Computed values

* CoNi₂PtSi₄ [Pm]: PET-OMat-S (machine-learned potential) bulk modulus K 174 GPa
* GaSbO₄ (gallium antimonate) [P3₁21]: MACE-MPA-0 (machine-learned potential) V/N 16.1 A^3/atom
* NaSbF6 [Fm-3m]: PBEsol cell length a 8.427 angstrom, crystallographic density Dx 2.871 g cm⁻³, average nearest-neighbor distance 1.958 angstrom [experiment: a = 8.203 Å]
* ordered Mg₀.₅Zn₀.₅Cl₂ [C2/m], -0.8% isotropic strain within the (100) plane: PBE+D3(BJ) effective mass of electrons 0.47 m0
* Ta2TiCN2 [Pm]: MACE-MPA-0 (machine-learned potential) lowest optical-branch frequency at the BZ center (negative for an imaginary mode) 96.62 1/cm
* Sn₃N₄ (tin nitride) [I4̄3d]: vdW-DF2 effective mass of electrons 0.15 m0
* tetragonal BaTiO3 [P4mm]: PBE (remark: doubtful: it includes the strain energy of another functional's geometry) energy per atom referenced to the R3m structure 2.56 meV/atom
* GeNiTiV [Pmn2₁]: LDA (remark: doubtful: it includes the strain energy of another functional's geometry) heat of formation -0.37 eV per atom
* Hf₂S₃Se₃Ta [P3m1], -1.2% isotropic strain within the (0001) plane: r2SCAN+rVV10 average DOS within approximately ±0.2 eV of the Fermi level 0.263 states/eV per atom
* SeTeZr, 2D sheet: PBEsol (remark: doubtful) E_vac − E_CBM 5.22 eV
* LiW6Se8 [R-3]: GFN1-xTB (tight binding) V/N 19.6 A^3/atom
* cubic perovskite potassium lead tribromide: BLYP orientationally averaged effective hole mass (harmonic average) 0.166 m0
* ordered Ge₀.₅Si₀.₅O₂ [C222₁]: MACE-MPA-0 (machine-learned potential) V/N 15.7 A^3/atom
* HfPtS₂Se₂ [P3m1]: LDA (VWN) computed direct band gap 1.113 eV
* Se (selenium) [Pm3̄m]: PET-MAD-S 1.6 (machine-learned potential) (remark: doubtful: it includes the strain energy of another functional's geometry) energy per atom referenced to the P3221 structure 240.7 meV/atom
* ordered Ba₀.₅Sr₀.₅TaO₃ [Amm2]: SevenNet-0 (machine-learned potential) (remark: without LO-TO splitting) highest-frequency Γ mode without LO–TO splitting 451 1/cm
* Fe3CoPt4Ni4 [Pmm2], +2% uniaxial strain along [100]: PBE V/N 13.0 A^3/atom
* AlNaO₄Si [P6₃]: r2SCAN effective mass of electrons 0.51 m0
* Sr2HfTiO6 [Amm2], +2.4% uniaxial strain along [100]: r2SCAN (remark: doubtful) orientationally averaged effective hole mass (harmonic average) 1.464 m0
* Au₂O₄Pb [I4₁/a]: r2SCAN computed direct band gap 1.091 eV
* Ga₃Hf₃Mn₂ [P6₃/mcm]: PBE V/N 16.9 A^3/atom
* InNb₂O₈Sc [P2], shear strain of +3% between the [001] and [010] directions: PBE computed band gap Eg 3.22 eV
* cinnabar cadmium telluride, in the HgTe lattice: PBE+D3 (remark: without LO-TO splitting) highest-frequency Γ mode without LO–TO splitting 170 1/cm [experiment: unstrained CdTe (F-43m): highest zone-centre phonon 141 cm⁻¹ (Raman scattering)]
* AlGaInP₃ [P3m1], -1% isotropic strain within the (0001) plane: PBEsol orientationally averaged effective hole mass (harmonic average) 0.247 m0, E_strain 2.374 meV/atom, average in-plane stress (σxx + σyy)/2 (tensile > 0) -1.706 GPa
* ordered MoSe₀.₅S₁.₅, 2D sheet, -1.6% in-plane biaxial strain: HSE03 (remark: doubtful) VBM depth below vacuum 5.76 eV
* BaBiNaO₆Zr [F4̄3m], +0.5% isotropic strain within the (001) plane: PBEsol V/N 14.5 A^3/atom
* GeNiPdSi [P4mm]: PET-OMat-S (machine-learned potential) (remark: without LO-TO splitting) highest-frequency Γ mode without LO–TO splitting 345 1/cm
* C₃Si₅ [P4̄3m]: PBEsol crystallographic density Dx 2.935 g cm⁻³, average nearest-neighbor distance 1.986 angstrom, cell length a 4.639 angstrom, Si-site bond length averaged over the 4 nearest neighbours 2.047 angstrom
* BiAlO3 [R3m], -3% biaxial strain in the (0001) plane, other dimensions held: PBE effective mass of electrons 0.29 m0
* Al₃NiRu [I4mm], +2% biaxial (110) strain at constant perpendicular cell length: PBE average DOS within approximately ±0.2 eV of the Fermi level 0.319 states/eV per atom, E_strain 11.52 meV/atom, average in-plane stress (σxx + σyy)/2 (tensile > 0) 6.659 GPa
* FeNi₆Pt [P4/mmm]: PBEsol V/N 11.1 A^3/atom
* S₃SeVW [P3m1], +0.8% isotropic strain within the (0001) plane: PBE+D3(BJ) cell length a 3.203 angstrom, c-axis lattice parameter 12.07 angstrom, crystallographic density Dx 6.350 g cm⁻³, average nearest-neighbor distance 2.399 angstrom, smallest first-neighbour distance of tungsten 2.416 angstrom, d_max from W to its first coordination shell 2.418 angstrom